At the r²SCAN-L level, cubic perovskite BaCrO3 (remark: not the ground state) shows a net magnetic moment μ of 0.4 μB per atom.

In experiments on CaF2 (Fm-3m), the band gap is 11.8 eV. According to DFT-LDA, CaF2 [Fm-3m, No. 225] has a computed electronic band gap of 7.0 eV.

At the DFT (PBEsol) level, Y4AsP2Se [P2/m] (-0.75% biaxial strain in the (001) plane) shows a computed electronic band gap of 0.0 eV.

According to r²SCAN+rVV10, RbAu3Te2 [P-3m1] has a direction-averaged hole mass mh (harmonic mean) of 0.449 mₑ.

According to r²SCAN+SOC, Mg3NBi [Pm-3m] has an electron effective mass of 0.22 mₑ.

At the HSE06 hybrid DFT level, Ba3CaZn4Ge4 [C2/m, No. 12] shows a computed electronic band gap of 0.0 eV.

According to r2SCAN meta-GGA, ordered In0.5Ga0.5S [P21/m, No. 11] (+2.4% biaxial strain in (010), no Poisson relaxation) (remark: without LO-TO splitting) has a highest-frequency Γ mode without LO–TO splitting of 421 cm⁻¹.

As measured, BaTiS3 (P63/mmc) has a volume of 22.92 Å³/atom (diffraction). According to r2SCAN meta-GGA, BaTiS3 [Cmmm] has a cell volume per atom of 23 Å³ per atom.

At the MS2 level, InGa2AlP4 [P-42m, No. 111] (+1% biaxial strain in (001), no Poisson relaxation) shows a computed electronic band gap of 1.8 eV.

At the DFT (PBEsol) level, L21 VRu2Si (at 5 GPa) (remark: not the ground state) shows a net magnetic moment μ of 0.2 μB per atom.

According to HSE06+D3(BJ), TaSn3S4Se4 [P3m1] has an electronic DOS in a window of about ±0.4 eV centered on the Fermi energy of 0.202 states/eV per atom.

At the PET-OMAD-S (machine-learned potential) level, Ti4Pt4PbSi3 [I-42m, No. 121] shows a cell volume per atom of 18 Å³ per atom.

At the DFT (PBEsol) level, Nb2AuC [R3m, No. 160] shows a lowest q = 0 optical phonon frequency ν_opt (minus sign if imaginary) of 93.64 cm⁻¹, a basal-plane ρe-ph at 300 K of 29.40 μΩ·cm, a phonon-induced electrical resistivity in the c direction at 300 K of 38.32 μΩ·cm, a λe-ph of 0.681 and an electronic MFP λe (T = 300 K) of 3.290 nm.

At the DFT (PBEsol) level, In2SnSe [I-42d, No. 122] shows a Voigt–Reuss–Hill shear modulus of 15.64 GPa, a VRH Young's modulus of 41.46 GPa, an elastic modulus C11 of 51.05 GPa, an elastic modulus C12 of 34.18 GPa, an elastic modulus C13 of 32.70 GPa and an elastic modulus C33 of 54.83 GPa.

According to r2SCAN meta-GGA, Mg2SnSiN4 [I-42m, No. 121] (at 2 GPa) has a lowest q = 0 optical phonon frequency ν_opt (minus sign if imaginary) of 211.4 cm⁻¹, an average high-frequency dielectric constant of 4.905, a n∞ (orientational average) of 2.215 and a double refraction (ne − no) of -0.172.

At the r²SCAN+D3(BJ) level, Sr3Sc2Ag2O5Se2 [I4/mmm, No. 139] shows a cell volume per atom of 17 Å³ per atom.